trigonal TaMo2N3 (P-31m) by HSE06 => DOS within ~0.4 eV of EF 0.356 states/eV per atom
NbMo3S4Se4 (P-6m2) by GFN1-xTB (tight binding) (remark: doubtful: it relaxed to a cell whose proportions differ from the given one's by over 8%) => DOS within ~0.4 eV of EF 0.360 states/eV per atom
Cs3PtO4 (I4/mmm), F substituting for O, 1 in 16 by BEEF-vdW (remark: doubtful: it includes the strain energy of another functional's geometry) => substitution energy -2.70 eV
AuSb (R-3m) by MVS => DOS within ~0.2 eV of EF 0.428 states/eV per atom, Fermi-surface average of vF 9.850 10⁵ m/s
monoclinic PtNiCu6 (010) (C2/m), 9.1 Å thick layer by r2SCAN => average nearest-neighbour interatomic distance 2.479 Å, separation of the film's two opposite outermost atomic planes 7.332 Å, minimum interatomic distance 2.444 Å
monoclinic Fe2Pt2Ni5 (001) (C2/m), 12.5 Å thick layer by HSE06 => calculated band gap 0.00 eV
tetragonal BaTiNiAs2 (I-4m2) by r2SCAN => lattice constant a 4.020 Å, cell parameter along the c axis 13.47 Å
Sc4PtIn3 (P4/mmm), (110) surface, 9.1 Å film by AM05 (remark: doubtful) => DOS within ~0.2 eV of EF 0.724 states/eV per atom
rhombohedral Ag3VSSe3 (R3m), chlorine replacing sulfur (Cl_S), on 1 of 4 sublattice sites by HSE06 => calculated largest energy gap near the Fermi level 0.793 eV, calculated gap between the highest occupied and lowest unoccupied levels 0.657 eV, total magnetic moment per cell 1 μB, largest local magnetic moment (spin contribution) 1.307 μB
orthorhombic AgNCO (Cmcm), titanium replacing silver (TiAg), dopant: Ti, 8.33% by HSE06+D3(BJ) (remark: doubtful: the moment doesn't fit the electron count, so bands are partly filled on this k-mesh) => calculated largest energy gap near the Fermi level 1.464 eV, calculated gap between the highest occupied and lowest unoccupied levels 0.000 eV, total magnetic moment per cell 1.75 μB, largest local magnetic moment (spin contribution) 1.319 μB [experimental value: undoped AgNCO (Cmcm): optical gap 4.0 eV (optical)]
monoclinic MgNb3O8 (Cm) by r2SCAN => DOS within ~0.4 eV of EF 0.223 states/eV per atom
Ru3Sn7 (Im-3m), Zn substituting for Sn (7-fold site), 1 in 28 by MACE-MPA-0+D3(BJ) (machine-learned potential) => substitution energy 0.87 eV
monoclinic InAlBSb3 (Cm) by r2SCAN => ΔHf 0.07 eV atom⁻¹
cubic Cu6InO8Cl (Fm-3m), neutral helium interstitial defect (He_i), 32-atom cell, μi = μi(pure element) by r2SCAN => E_f 0.99 eV
monoclinic MnFe2Ni3 (100) (C2/m), 11.1 Å thick layer by SOGGA (remark: doubtful: it includes the strain energy of another functional's geometry) => specific surface energy 2.69 J m-2
TaCr2 (Fd-3m), Mg substituting for Ta, 1 in 8 by r²SCAN+SOC => substitution energy 1.43 eV
hexagonal Sr2Cu3Al6 (P-62m) by v2-sregTM (remark: doubtful) => DOS within ~0.4 eV of EF 0.418 states/eV per atom
tetragonal Ni3Cu (110) (P4/mmm), 3.5 Å thick layer by PBEsol => workfunction 5.04 eV
CaCuBi (P4/nmm) by SevenNet-l3i5 (machine-learned potential) => ΔHf -0.49 eV atom⁻¹
cubic YScPd2 (110) (Fm-3m), 7.1 Å thick layer by HSE06 => workfunction 3.40 eV
monoclinic ZnSnO3 (C2) by r2SCAN => volume per atom 16.7 Å^3/atom
orthorhombic Cs2LiMnO4 (Cmc21) by HSE06 => calculated largest energy gap near the Fermi level 3.692 eV, calculated gap between the highest occupied and lowest unoccupied levels 3.692 eV, largest local magnetic moment (spin contribution) 1.634 μB
tetragonal Zr2ZnAl (I4/mmm), gallium replacing aluminum (GaAl), on 1 of 8 sublattice sites by PBEsol => substitution energy -0.33 eV
tetragonal CaZn2Al2 (P4/nmm), tin replacing zinc (SnZn) (5-fold site), dopant: Sn, 12.5% by optB88-vdW => DOS within ~0.4 eV of EF 0.302 states/eV per atom
tetragonal Pt2CuAl (P4/mmm) by BEEF-vdW => DOS within ~0.4 eV of EF 0.222 states/eV per atom
trigonal Fe2Co2PtNi (P3m1) by PBEsol => DOS within ~0.4 eV of EF 0.810 states/eV per atom, spin polarization near EF -23.39 %, largest local magnetic moment (spin contribution) 2.766 μB
zinc-blende BeSe (F-43m), Bi substituting for Se, 1 in 27 by LDA (remark: doubtful: it includes the strain energy of another functional's geometry) => substitution energy 4.03 eV
orthorhombic MgCu2SiTeS3 (Pmn21) by r2SCAN => mixing energy relative to MgCu2SiS4 and MgCu2SiTe4 in the Pmn21 structure 45.71 meV atom⁻¹
hexagonal Ni6HfGe4 (P-6m2), copper replacing nickel (CuNi) (11-fold site), on 1 of 18 sublattice sites by r²SCAN+rVV10 => substitution energy 0.67 eV
tetragonal Cs2AlH5 (P4/mmm) by HSE06 => second-order elastic constant C44 17.96 GPa, ν (Hill average) 0.193, isotropic aggregate VP 3.477 km/s, vt (polycrystal) 2.144 km/s, Debye temperature ΘD from the average sound velocity 260.4 K
LiN3 (R-3m), O substituting for N (1-fold site), 1 in 24 by HSE06 => total magnetic moment per cell 1 μB
scheelite LuNbO4 (I41/a) by MACE-MPA-0 (machine-learned potential) (remark: doubtful: the cell is unstable against strain in DFT) => second-order elastic constant C11 271.7 GPa, second-order elastic constant C12 123.6 GPa, second-order elastic constant C13 72.14 GPa, second-order elastic constant C33 209.1 GPa, second-order elastic constant C44 35.02 GPa